Q: What does BLYP give for trigonal CoAuCuBi3 (space group P-3m1, No. 164) (-2.4% (11-20) biaxial strain, out-of-plane dimension fixed)?
A: The density of states within about 0.4 eV of the Fermi level is 0.650 states/eV per atom.

Task: estimate the GAM result for rhombohedral MnRh3O8 (space group R-3m, No. 166) (remark: doubtful).
Answer: net magnetic moment 0.0 μB per atom

Task: estimate the r2SCAN+SOC result for monoclinic TiTe3 (space group P21/m, No. 11).
Answer: calculated band gap 0.0 eV

Task: estimate the PET-OMat-S (machine-learned potential) result for monoclinic Rb2HfCl4Br2 (space group C2/m, No. 12) (remark: without LO-TO splitting).
Answer: highest zone-center phonon frequency 300 cm⁻¹

Q: What does PBEsol give for rhombohedral NaSn2As2 (space group R-3m, No. 166) (+1.5% [1-100] uniaxial strain)?
A: The mean transverse strain is -0.451 %.

Task: estimate the SevenNet-0 (machine-learned potential) result for monoclinic Co3NiGe4 (space group C2/m, No. 12).
Answer: bulk modulus 128 GPa

Task: estimate the TM result for monoclinic PbAuBiSe3 (space group P21/m, No. 11).
Answer: density of states within about 0.4 eV of the Fermi level 0.237 states/eV per atom

Task: estimate the r2SCAN result for MAX-phase Nb2GaC.
Answer: density of states within about 0.2 eV of the Fermi level 0.421 states/eV per atom

Task: estimate the r2SCAN result for orthorhombic TaMoW6 (space group Cmmm, No. 65).
Answer: density 17.82 g/cm³, mean distance to the nearest neighbour 2.749 Å, lattice constant a 6.361 Å, lattice constant b 8.983 Å, lattice constant c 4.501 Å and mean distance from the Mo site to its 8 nearest neighbours 2.749 Å

Task: estimate the r2SCAN+rVV10 result for trigonal HfZrTaS6 (space group P3m1, No. 156).
Answer: calculated band gap 0.0 eV

Task: estimate the SCAN0 result for trigonal RbZnCrF6 (space group P312, No. 149).
Answer: largest spin moment on one atom 2.871 μB

Experiment gives MgS (Fm-3m) a volume of 17.61 Å³/atom (diffraction).
Q: What does HSE06 give for hexagonal MgS (space group P63mc, No. 186) (initial space group P63mc)?
A: The volume is 23 Å³ per atom.

Task: estimate the GW (G0W0 from PBE) result for orthorhombic MgZn3STe3 (space group Amm2, No. 38) (-2% [100] uniaxial strain).
Answer: calculated band gap 1.3 eV

Task: estimate the AM05 result for rhombohedral Rb3K2LiP2 (space group R-3m, No. 166).
Answer: calculated band gap 0.7 eV

Task: estimate the r2SCAN result for monoclinic Li3RhH6 (space group C2/m, No. 12) (remark: doubtful).
Answer: mean electron effective mass 0.97 electron masses

Q: What does SevenNet-0+D3(BJ) (machine-learned potential) give for trigonal Hf4TiS5Se5 (space group P3m1, No. 156)?
A: The lowest optical phonon at the zone centre (negative if imaginary) is 14.56 cm⁻¹.

Q: What does r2SCAN give for Ti2Ag2CoCuAl2 (space group P-4m2)?
A: The calculated band gap is 0.0 eV.

Q: What does PET-OMat-S (machine-learned potential) give for tetragonal HfMn2Ni9 (space group P4/mmm, No. 123) (-0.75% [100] uniaxial strain)?
A: The energy relative to the unstrained cell is 0.321 meV/atom and the uniaxial stress, positive in tension is -1.132 GPa.

Q: What does optB88-vdW give for delta-NbNi3?
A: The density of states within about 0.2 eV of the Fermi level is 0.662 states/eV per atom.

Task: estimate the PET-MAD-S 1.6 (machine-learned potential) result for AuCu3Sn4 (space group C2/m) (remark: without LO-TO splitting).
Answer: highest zone-center phonon frequency 221 cm⁻¹

Q: What does PET-MAD-S 1.6 (machine-learned potential) give for cubic Cs2RbLaF6 (space group Fm-3m, No. 225)?
A: The volume is 24 Å³ per atom.

Task: estimate the PBEsol result for FePt5 (space group C2/m).
Answer: net magnetic moment 0.7 μB per atom

Task: estimate the SevenNet-l3i5 (machine-learned potential) result for orthorhombic HfNb3Pt8 (space group Immm, No. 71).
Answer: shear modulus (Hill average) 46.22 GPa, Young's modulus (Hill average) 129.7 GPa, Poisson's ratio (Hill average) 0.403, longitudinal speed of sound in a polycrystal 4.138 km/s, transverse speed of sound in a polycrystal 1.668 km/s and elastic Debye temperature 219.5 K

Task: estimate the PBEsol result for trigonal LaMnSbO6 (space group P312, No. 149) ((0001)-plane biaxial strain: -2%).
Answer: strain normal to the (0001) plane 2.256 %